Computed values

When Al$_5$BN$_3$As$_3$ (space group #8) (3 GPa) is calculated with r²SCAN, the D$_{calc}$ is 4.004 g/cc, the nearest-neighbor distance averaged over all atoms is 1.967 Å and the ⟨d$_{NN}$⟩ (As site, 4-fold coordination) is 2.501 Å.
We ran GGA-PBEsol on Ba$_2$MnCrO$_6$ (space group #123) (remark: not the ground state) and found that its D$_{calc}$ is 6.766 g/cc, its nearest-neighbor distance averaged over all atoms is 2.095 Å, its a-axis length is 3.876 Å, its unit-cell parameter c is 7.801 Å and its ⟨d$_{NN}$⟩ (Cr site, 6-fold coordination) is 1.936 Å.
We ran GGA-PBEsol on BaY$_2$CuO$_5$ (space group #71) and found that its D$_{calc}$ is 6.291 g/cc, its nearest-neighbor distance averaged over all atoms is 2.212 Å, its a-axis length is 3.659 Å, its b is 5.734 Å, its unit-cell parameter c is 11.54 Å and its ⟨d$_{NN}$⟩ (Cu site, 2-fold coordination) is 1.830 Å. Experimentally, BaY2CuO5 (Pnma) has a density of 6.22 g/cm³ (single crystal, X-ray density, single-crystal X-ray diffraction).
We ran GGA-PBEsol on Ta$_3$Mo$_2$ (space group #69) and found that its D$_{calc}$ is 14.66 g/cc, its nearest-neighbor distance averaged over all atoms is 2.719 Å, its a-axis length is 3.206 Å, its b is 4.607 Å, its unit-cell parameter c is 22.54 Å and its ⟨d$_{NN}$⟩ (Ta site, 8-fold coordination) is 2.809 Å.
When RuCoNiGe$_6$ (space group #156) is calculated with GGA-PBEsol, the D$_{calc}$ is 7.836 g/cc, the nearest-neighbor distance averaged over all atoms is 2.431 Å, the a-axis length is 4.004 Å, the unit-cell parameter c is 9.987 Å and the average first-shell bond length around the Ge site is 2.662 Å.
We ran PBE+D3(BJ) on rock-salt ZnO (space group #225) and found that its D$_{calc}$ is 6.787 g/cc, its nearest-neighbor distance averaged over all atoms is 2.151 Å, its a-axis length is 4.302 Å and its ⟨d$_{NN}$⟩ (Zn site, 2-fold coordination) is 2.151 Å. Experiment gives it a density of 6.91 g/cm³ (rock salt) and a = 4.28 Å (powder, energy-dispersive synchrotron X-ray diffraction).
When Sr$_2$ZrNbO$_6$ (space group #123) is calculated with GGA-PBEsol, the D$_{calc}$ is 5.589 g/cc, the nearest-neighbor distance averaged over all atoms is 2.192 Å, the a-axis length is 4.072 Å, the unit-cell parameter c is 8.161 Å and the ⟨d$_{NN}$⟩ (Nb site, 6-fold coordination) is 2.024 Å.
When Pb$_2$Ti$_2$Te$_5$ (space group #164) is calculated with rVV10, the D$_{calc}$ is 7.031 g/cc, the nearest-neighbor distance averaged over all atoms is 2.945 Å, the a-axis length is 3.929 Å, the unit-cell parameter c is 20.28 Å and the ⟨d$_{NN}$⟩ (Ti site, 6-fold coordination) is 2.826 Å.
When SiSI$_2$ (space group #12) is calculated with rev-vdW-DF2, the D$_{calc}$ is 4.075 g/cc, the nearest-neighbor distance averaged over all atoms is 2.427 Å, the b is 3.593 Å, the β angle of the conventional unit cell is 120.7 degrees and the average first-shell bond length around the S site is 2.075 Å.
We ran r²SCAN on GeSn7 (space group P-43m) (-1.6% uniaxial strain along [110]) and found that its D$_{calc}$ is 5.616 g/cc, its nearest-neighbor distance averaged over all atoms is 2.740 Å, its shortest Ge–neighbor distance in the first coordination shell is 2.690 Å, its maximum first-shell Ge–neighbour separation r$_{max}$ is 2.702 Å and its average transverse strain is 0.389 %.
When TiVC2 (space group R-3m) is calculated with GGA-PBEsol, the D$_{calc}$ is 5.468 g/cc, the nearest-neighbor distance averaged over all atoms is 2.093 Å, the a-axis length is 2.974 Å, the unit-cell parameter c is 14.61 Å and the ⟨d$_{NN}$⟩ (Ti site, 6-fold coordination) is 2.130 Å.
When WNbAl$_6$ (space group #12) is calculated with GGA-PBEsol, the D$_{calc}$ is 5.967 g/cc, the nearest-neighbor distance averaged over all atoms is 2.683 Å, the a-axis length is 9.210 Å, the b is 3.859 Å, the unit-cell parameter c is 7.526 Å and the β angle of the conventional unit cell is 114.1 degrees.
When AuScGa$_2$ (space group #225) is calculated with GGA-PBE, the D$_{calc}$ is 8.825 g/cc, the nearest-neighbor distance averaged over all atoms is 2.856 Å, the a-axis length is 6.596 Å and the ⟨d$_{NN}$⟩ (Ga site, 8-fold coordination) is 2.856 Å.
When In$_6$Te (space group #166) is calculated with r²SCAN, the D$_{calc}$ is 5.355 g/cc, the nearest-neighbor distance averaged over all atoms is 2.792 Å, the a-axis length is 9.220 Å, the unit-cell parameter c is 20.64 Å and the ⟨d$_{NN}$⟩ (Te site, 3-fold coordination) is 2.804 Å.
We ran GGA-PBEsol on AuNiS2 (space group R-3m) and found that its D$_{calc}$ is 7.934 g/cc, its nearest-neighbor distance averaged over all atoms is 2.266 Å, its a-axis length is 3.334 Å, its unit-cell parameter c is 20.85 Å and its ⟨d$_{NN}$⟩ (Ni site, 6-fold coordination) is 2.254 Å.
We ran GGA-PBEsol on cubic CsSnCl$_3$ (space group #221) and found that its D$_{calc}$ is 3.524 g/cc, its nearest-neighbor distance averaged over all atoms is 2.992 Å, its a-axis length is 5.525 Å and its ⟨d$_{NN}$⟩ (Cl site, 2-fold coordination) is 2.763 Å. Experimentally, it has a = 5.589 Å (powder XRD). Experimentally, CsSnCl3 (monoclinic, P21/c) has a density of 3.46 g/cm³ (single crystal, X-ray density).
When TiSiO4 (space group Imm2) is calculated with r²SCAN, the D$_{calc}$ is 1.847 g/cc, the nearest-neighbor distance averaged over all atoms is 1.663 Å, the a-axis length is 5.606 Å, the b is 9.605 Å, the unit-cell parameter c is 9.347 Å and the ⟨d$_{NN}$⟩ (Ti site, 4-fold coordination) is 1.804 Å.
We ran PBE+D3(BJ) on AuTlCl$_4$ (space group #12) and found that its D$_{calc}$ is 5.646 g/cc, its nearest-neighbor distance averaged over all atoms is 2.646 Å, its a-axis length is 11.66 Å, its b is 3.917 Å, its unit-cell parameter c is 7.069 Å and its β angle of the conventional unit cell is 98.31 degrees.
We ran GGA-PBEsol on ordered Sc$_{0.75}$Al$_{0.25}$N (space group #123) and found that its D$_{calc}$ is 4.271 g/cc, its nearest-neighbor distance averaged over all atoms is 2.120 Å, its a-axis length is 3.116 Å, its unit-cell parameter c is 8.727 Å and its ⟨d$_{NN}$⟩ (Al site, 6-fold coordination) is 2.160 Å.
We ran GGA-PBE on rock-salt NbC (space group #225) and found that its D$_{calc}$ is 7.735 g/cc, its nearest-neighbor distance averaged over all atoms is 2.241 Å, its a-axis length is 4.483 Å and its ⟨d$_{NN}$⟩ (Nb site, 6-fold coordination) is 2.241 Å. As measured, it has a density of 7.8 g/cm³ (face-centred cubic) and a = 4.47 Å (fcc, 298 K).
We ran GGA-PBEsol on LiAg$_2$Cd (space group #225) and found that its D$_{calc}$ is 8.226 g/cc, its nearest-neighbor distance averaged over all atoms is 2.801 Å, its a-axis length is 6.468 Å and its ⟨d$_{NN}$⟩ (Li site, 8-fold coordination) is 2.801 Å.
When W$_3$SnS$_3$Se$_5$ (space group #156) is calculated with PBE+D3(BJ), the D$_{calc}$ is 8.019 g/cc, the nearest-neighbor distance averaged over all atoms is 2.522 Å, the a-axis length is 3.316 Å, the unit-cell parameter c is 25.26 Å and the ⟨d$_{NN}$⟩ (Sn site, 6-fold coordination) is 2.636 Å.
We ran GGA-PBEsol on Ag$_5$AuSn$_2$ (space group #38) and found that its D$_{calc}$ is 11.10 g/cc, its nearest-neighbor distance averaged over all atoms is 2.903 Å, its a-axis length is 4.737 Å, its b is 5.936 Å, its unit-cell parameter c is 10.36 Å and its ⟨d$_{NN}$⟩ (Ag site, 12-fold coordination) is 2.950 Å.
When SnPbSeTe (space group #160) is calculated with rVV10, the D$_{calc}$ is 6.893 g/cc, the nearest-neighbor distance averaged over all atoms is 3.129 Å, the a-axis length is 4.493 Å and the ⟨d$_{NN}$⟩ (Pb site, 6-fold coordination) is 3.208 Å.